DFT results

SevenNet-l3i5 (machine-learned potential) gives Li2Au2Sn2Sb3As (Fmm2) a wavenumber of the lowest-lying optical phonon at the Brillouin zone centre (negative if imaginary) of 13.64 cm-1.

In the lab, unstrained GaSb (zinc blende, F-43m) shows a highest zone-centre phonon of 225.6 cm⁻¹ (Raman scattering). GGA-PBEsol predicts that wurtzite GaSb (P63mc) (-1% biaxial strain in the (10-10) plane) (remark: without LO-TO splitting) has an ω_max(Γ) of 226 cm-1.

Experimentally, unstrained MoS2 (3R, R3m) has a density of 5.0098 g/cm³ (single crystal). Experimentally, unstrained MoS2 (3R-MoS2 type, R3m) has a = 3.166 Å. PBE+D3(BJ) predicts that rhombohedral MoS2 (+0.5% equibiaxial strain in (0001)) has a lattice parameter a of 3.168 angstrom, a unit cell dimension c of 17.91 angstrom, a density of 5.123 g/cm3, an avg. NN distance rNN of 2.402 angstrom, a smallest first-neighbour distance of sulfur of 2.402 angstrom and a largest S–ligand distance in the first coordination shell of 2.403 angstrom.

r²SCAN gives gamma-MoC (P-6m2) (-1% uniaxial strain along [0001]) a density of states N(E) averaged over approximately EF ± 0.2 eV of 0.200 states/eV per atom, a mean carrier speed at the Fermi energy of 5.884 10⁵ m/s, an E(ε) − E(0) of 2.848 meV/atom and a uniaxial stress (+ tensile, − compressive) of -8.359 GPa.

GGA-PBEsol predicts that WCo3PtNi3 (P-4m2) has a calculated energy gap of 0.00 eV.

WC predicts that RuFeCoSi (F-43m, cubic) has a mean carrier speed at the Fermi energy of 3.208 10⁵ m/s and a highest spin moment of any atom of 2.878 Bohr magnetons.

GGA-PBEsol predicts that NiSiC (F-43m, cubic) has a volume per atom of 10.4 Å³ per atom.

PET-OMat-S (machine-learned potential) gives CoPtNi6 (P4/mmm, tetragonal) an elastic stiffness c44 of 123.4 GPa.

GGA-PBEsol predicts that SiGe (P3m1) has a density of 3.933 g/cm3, an avg. NN distance rNN of 2.389 angstrom, a lattice parameter a of 3.911 angstrom, a unit cell dimension c of 12.84 angstrom and an average distance from the Si site to its 4 nearest neighbors of 2.387 angstrom.

GGA-PBEsol gives HgZn2Se3 (Immm, orthorhombic) (pressurized to 7.5 GPa) a volume per atom of 18.4 Å³ per atom.

PBEsol+D3(BJ) predicts that Zn2PCl (P3m1) has an incompressibility of 61 GPa.

GGA-PBEsol gives AgBi (P4/mmm, tetragonal) a volume per atom of 23.4 Å³ per atom.

LDA gives Al8Te4Se3S (P3m1, trigonal) (-1.2% equibiaxial strain in (0001)) a calculated lowest direct bandgap of 1.194 eV.

GFN1-xTB (tight binding) predicts that BAs (P63/mmc, hexagonal) (-1.5% equibiaxial strain in (0001)) has a wavenumber of the lowest-lying optical phonon at the Brillouin zone centre (negative if imaginary) of -238.2 cm-1.

PBE+D3(BJ) gives WMoS3Te (P3m1, trigonal) a lattice parameter a of 3.230 angstrom, a unit cell dimension c of 12.52 angstrom, a density of 7.392 g/cm3, an avg. NN distance rNN of 2.461 angstrom, a smallest first-neighbour distance of tungsten of 2.423 angstrom and a largest W–ligand distance in the first coordination shell of 2.425 angstrom.

GGA-PBE predicts that Cd2SeTe (P3m1) has a shear modulus (VRH average) of 13.50 GPa, a Young's modulus (Voigt–Reuss–Hill average) of 36.34 GPa, an elastic stiffness c11 of 58.37 GPa, an elastic stiffness c12 of 32.10 GPa and an elastic stiffness c13 of 26.54 GPa.